Computed values

Task: estimate the DFT (PBEsol) result for H₆OsSr₂ (Fm3̄m).
Answer: mean atomic volume 11.9 A^3/atom

Q: What does DFT (PBEsol) give for CrRu₄V₃ (Im3̄m)?
A: The mean atomic volume is 13.1 A^3/atom.

Task: estimate the MACE-MPA-0 (machine-learned potential) result for La₄O₂PdSe (P2/m).
Answer: mean atomic volume 22.1 A^3/atom

Q: What does r2SCAN meta-GGA give for Mg2La3Cd (Amm2)?
A: The mean atomic volume is 29.5 A^3/atom.

Q: What does r2SCAN meta-GGA give for PbRuSn (Ima2)?
A: The mean atomic volume is 20.7 A^3/atom.

Task: estimate the MACE-MPA-0 (machine-learned potential) result for Ta4Nb2MoWCo4 (Amm2).
Answer: mean atomic volume 15.2 A^3/atom

Task: estimate the DFT (PBEsol) result for In₄Po₃Rb₄Te (Cm).
Answer: mean atomic volume 40.2 A^3/atom

Q: What does MACE-MPA-0 (machine-learned potential) give for O₄PbZr (I4₁/a)?
A: The mean atomic volume is 12.7 A^3/atom.

Q: What does PET-MAD-S 1.6 (machine-learned potential) give for Cd₃Cl₂O₂ (P2₁/c)?
A: The mean atomic volume is 18.5 A^3/atom.

Q: What does PET-OMat-S (machine-learned potential) give for GaTi₅ (P2/m)?
A: The mean atomic volume is 16.7 A^3/atom.

Task: estimate the PET-MAD-S 1.6 (machine-learned potential) result for AgBCd₂Se₄ (I4̄).
Answer: mean atomic volume 23.8 A^3/atom

Q: What does r2SCAN meta-GGA give for AgAu₅In₂ (C2)?
A: The mean atomic volume is 18.4 A^3/atom.

Q: What does DFT (PBEsol) give for AgAu₃Pd₃ (P6₃/m)?
A: The mean atomic volume is 15.9 A^3/atom.

Q: What does r2SCAN meta-GGA give for Fe3CoPt2Ni6 (Pm)?
A: The mean atomic volume is 11.8 A^3/atom.

Q: What does MACE-MPA-0 (machine-learned potential) give for Hf₂N₂NbTa (P4mm)?
A: The mean atomic volume is 13.9 A^3/atom.

Q: What does r2SCAN meta-GGA give for AgCu₃Hg₃Pt (Pmmm)?
A: The mean atomic volume is 16.3 A^3/atom.

Task: estimate the DFT (PBEsol) result for Al₃Ge₂MnY₃ (P6̄2m) (remark: not the ground state).
Answer: mean atomic volume 19.1 A^3/atom

Q: What does MACE-MPA-0 (machine-learned potential) give for LaScTi2O6 (R3)?
A: The mean atomic volume is 12.2 A^3/atom.

Task: estimate the PET-MAD-S 1.6 (machine-learned potential) result for Cl₅FTcTl₂ (I4mm).
Answer: mean atomic volume 25.2 A^3/atom

Q: What does r2SCAN meta-GGA give for Se₃Ta₂ (P2₁/m)?
A: The mean atomic volume is 20.3 A^3/atom.

Task: estimate the DFT (PBEsol) result for Au₄Pd₂Ti (C2/m).
Answer: mean atomic volume 15.9 A^3/atom

Q: What does r2SCAN meta-GGA give for HfZr₂ (P6/mmm)?
A: The mean atomic volume is 22.6 A^3/atom.

Task: estimate the MACE-MPA-0 (machine-learned potential) result for β-Co.
Answer: mean atomic volume 10.9 A^3/atom
As measured, it has a volume of 11.13 Å³/atom (diffraction).

Q: What does DFT (PBEsol) give for Zr2Pt2AlBi (I-42d)?
A: The mean atomic volume is 21.0 A^3/atom.

Q: What does DFT (PBEsol) give for Cl₄Cs₂F₂Ge (I4/mmm)?
A: The mean atomic volume is 27.4 A^3/atom.

Q: What does DFT (PBEsol) give for HgSeTe₄Zn₄ (Cm)?
A: The mean atomic volume is 27.9 A^3/atom.

Q: What does DFT (PBEsol) give for IrLiMnO₆ (P312) (remark: doubtful)?
A: The mean atomic volume is 10.6 A^3/atom.

Q: What does DFT (PBEsol) give for Fr4K2I5Cl (P-3m1)?
A: The mean atomic volume is 50.3 A^3/atom.

Task: estimate the DFT (PBEsol) result for Al₃Cu₂Ni₂ (I4mm).
Answer: mean atomic volume 12.0 A^3/atom

Q: What does MACE-MPA-0 (machine-learned potential) give for Ag₄S₃SeTe₄Y₄ (Cm)?
A: The mean atomic volume is 26.6 A^3/atom.

Q: What does PET-OMat-S (machine-learned potential) give for Sr2VInAl2S8 (P-42m)?
A: The mean atomic volume is 25.4 A^3/atom.

Q: What does r2SCAN+D3(BJ) give for Bi₅S₃SbTe₆ (Cm)?
A: The mean atomic volume is 32.0 A^3/atom.